tetragonal Au2AgIn2Sn in P-4m2, no. 115, -1.5% (001) biaxial strain by LDA => mean density of states in a window of roughly ±0.2 eV centred on EF 0.331 states/eV per atom
Y2Rh in R-3m, on the lattice of La2Rh by HSE06 (remark: doubtful: it relaxed to a cell whose proportions differ from the given one's by over 8%) => mean density of states in a window of roughly ±0.2 eV centred on EF 0.787 states/eV per atom, mean magnitude of the group velocity on the Fermi surface 4.143 10⁵ m/s
InSb in R-3m by HISS => mean density of states in a window of roughly ±0.2 eV centred on EF 0.528 states/eV per atom, mean magnitude of the group velocity on the Fermi surface 10.89 10⁵ m/s
orthorhombic Sr2PtZn in Amm2, no. 38 by PBEsol => mean density of states in a window of roughly ±0.2 eV centred on EF 0.556 states/eV per atom, mean magnitude of the group velocity on the Fermi surface 4.802 10⁵ m/s, Voigt–Reuss–Hill shear modulus 19.28 GPa, E_VRH 49.52 GPa, orientationally averaged unscreened plasma frequency 3.851 eV, bulk resistivity × MFP, directional mean 18.60 10⁻¹⁶ Ω m²
SnGe4C in I-4m2 by r2SCAN+rVV10 => mean density of states in a window of roughly ±0.2 eV centred on EF 0.177 states/eV per atom
PdNiAgIn2 in P3m1, at 8 GPa by vdW-DF3-opt1 => mean density of states in a window of roughly ±0.2 eV centred on EF 0.499 states/eV per atom
hexagonal Ni2GaSb in P-6m2, no. 187, lattice fixed to that of Ni2SnSb by HSE06 => mean density of states in a window of roughly ±0.2 eV centred on EF 0.418 states/eV per atom, mean magnitude of the group velocity on the Fermi surface 8.169 10⁵ m/s
cubic MgRuPdIn in F-43m, no. 216, -0.8% (111) biaxial strain by r2SCAN+D3(BJ) => mean density of states in a window of roughly ±0.2 eV centred on EF 0.381 states/eV per atom, mean magnitude of the group velocity on the Fermi surface 6.139 10⁵ m/s, strain energy Es 2.011 meV atom⁻¹, half-trace of the in-plane stress tensor (compression negative) -2.588 GPa
cubic MgPdCuGa in F-43m, no. 216 by LDA (VWN) => mean density of states in a window of roughly ±0.2 eV centred on EF 0.301 states/eV per atom, mean magnitude of the group velocity on the Fermi surface 10.94 10⁵ m/s
Ru3Ni in Pmm2 by OFR2 => mean density of states in a window of roughly ±0.2 eV centred on EF 1.016 states/eV per atom, mean magnitude of the group velocity on the Fermi surface 3.517 10⁵ m/s
trigonal Ir2Ni in P-3m1, no. 164, +2% [11-20] uniaxial strain by r²SCAN => mean density of states in a window of roughly ±0.2 eV centred on EF 1.094 states/eV per atom, mean magnitude of the group velocity on the Fermi surface 4.435 10⁵ m/s, spin polarisation in the vicinity of the Fermi level -21.89 %, max. atomic spin moment ms 0.550 μB, strain energy Es 7.481 meV atom⁻¹, uniaxial tensile stress (negative in compression) 8.739 GPa
orthorhombic ScZnGaAl in Pmmm, no. 47 by HSE06 => mean density of states in a window of roughly ±0.2 eV centred on EF 0.231 states/eV per atom, mean magnitude of the group velocity on the Fermi surface 9.578 10⁵ m/s
cubic Cu3BiS4 in P-43m, no. 215 by r²SCAN => mean density of states in a window of roughly ±0.2 eV centred on EF 0.591 states/eV per atom
cubic Pt7Cu in Fm-3m, no. 225 by WC (remark: doubtful) => mean density of states in a window of roughly ±0.2 eV centred on EF 1.273 states/eV per atom
orthorhombic NbWMo4 in Cmm2, no. 35 by r2SCAN+D3(BJ)-ATM+SOC => mean density of states in a window of roughly ±0.2 eV centred on EF 0.469 states/eV per atom
Zn2GaAl2 in P2/m by HSE06 => mean density of states in a window of roughly ±0.2 eV centred on EF 0.305 states/eV per atom
FeC2N2S2 in C2/m, +1.5% uniaxial strain along [100], other dimensions held by rVV10 (remark: not the ground state) => mean density of states in a window of roughly ±0.2 eV centred on EF 0.399 states/eV per atom, spin polarisation in the vicinity of the Fermi level -95.08 %, max. atomic spin moment ms 3.247 μB, strain energy Es 1.336 meV atom⁻¹, uniaxial tensile stress (negative in compression) 1.744 GPa [experiment: unstrained FeC2N2S2 (C2/m): ordered moment 4.95 μB (for Fe, 10 K, neutron powder diffraction)]
cubic CaRhCu4 in F-43m, no. 216 by vdW-DF3-opt2 => mean density of states in a window of roughly ±0.2 eV centred on EF 0.403 states/eV per atom
tetragonal ScRh2PtB in P4/mmm, no. 123, lattice fixed to that of ScRh2NiB by PBEsol => mean density of states in a window of roughly ±0.2 eV centred on EF 0.079 states/eV per atom
cubic CoV in Pm-3m, no. 221 by vdW-DF2 => mean density of states in a window of roughly ±0.2 eV centred on EF 1.030 states/eV per atom, mean magnitude of the group velocity on the Fermi surface 2.568 10⁵ m/s, spin polarisation in the vicinity of the Fermi level 67.52 %, max. atomic spin moment ms 1.239 μB
tetragonal TiCo3Ga4 in P4/mmm, no. 123, lattice fixed to that of MnCo3Ga4 by PBEsol+SOC (remark: doubtful: a control may not isolate what it is meant to, or may not be quite as described) => mean density of states in a window of roughly ±0.2 eV centred on EF 0.651 states/eV per atom
cubic MnAl in Pm-3m, no. 221, under biaxial strain of +2% in the (111) plane, other dimensions fixed by r2SCAN+SOC => mean density of states in a window of roughly ±0.2 eV centred on EF 0.518 states/eV per atom, max. atomic spin moment ms 3.429 μB, largest orbital moment magnitude on any atom 0.011 μB [experiment: unstrained MnAl (τ, P4/mmm): ordered moment 1.94 μB (for Mn)]
CaNiGe in P4/nmm by r²SCAN => mean density of states in a window of roughly ±0.2 eV centred on EF 0.690 states/eV per atom
CaScSe2 in R-3m, on the lattice of CaYSe2 by rVV10 => mean density of states in a window of roughly ±0.2 eV centred on EF 0.622 states/eV per atom, mean magnitude of the group velocity on the Fermi surface 3.687 10⁵ m/s
CuGePTe in R3m by r2SCAN+SOC => mean density of states in a window of roughly ±0.2 eV centred on EF 0.276 states/eV per atom, mean magnitude of the group velocity on the Fermi surface 4.003 10⁵ m/s
tetragonal Sn3Ge2C in I-4m2, no. 119, +1% [001] uniaxial strain by optB88-vdW => mean density of states in a window of roughly ±0.2 eV centred on EF 0.131 states/eV per atom
rhombohedral CaNi2Cd in R-3m, no. 166 by HSE06 => mean density of states in a window of roughly ±0.2 eV centred on EF 0.330 states/eV per atom, mean magnitude of the group velocity on the Fermi surface 7.248 10⁵ m/s
cubic Co7Al in Fm-3m, no. 225 by PBEsol+SOC => mean density of states in a window of roughly ±0.2 eV centred on EF 1.393 states/eV per atom, max. atomic spin moment ms 1.574 μB, largest orbital moment magnitude on any atom 0.081 μB
hexagonal Ti2CSb in P63/mmc, no. 194 by LDA => mean density of states in a window of roughly ±0.2 eV centred on EF 0.685 states/eV per atom
cubic Ba2IrZnO6 in Fm-3m, no. 225, +1% (001) biaxial strain by vdW-DF-cx (remark: not the ground state) => mean density of states in a window of roughly ±0.2 eV centred on EF 0.424 states/eV per atom, spin polarisation in the vicinity of the Fermi level 29.20 %, max. atomic spin moment ms 1.224 μB
cubic CaZnAgGa in F-43m, no. 216 by HSE06 => mean density of states in a window of roughly ±0.2 eV centred on EF 0.331 states/eV per atom, mean magnitude of the group velocity on the Fermi surface 8.900 10⁵ m/s
Nb2GeC MAX phase by r²SCAN => mean density of states in a window of roughly ±0.2 eV centred on EF 0.335 states/eV per atom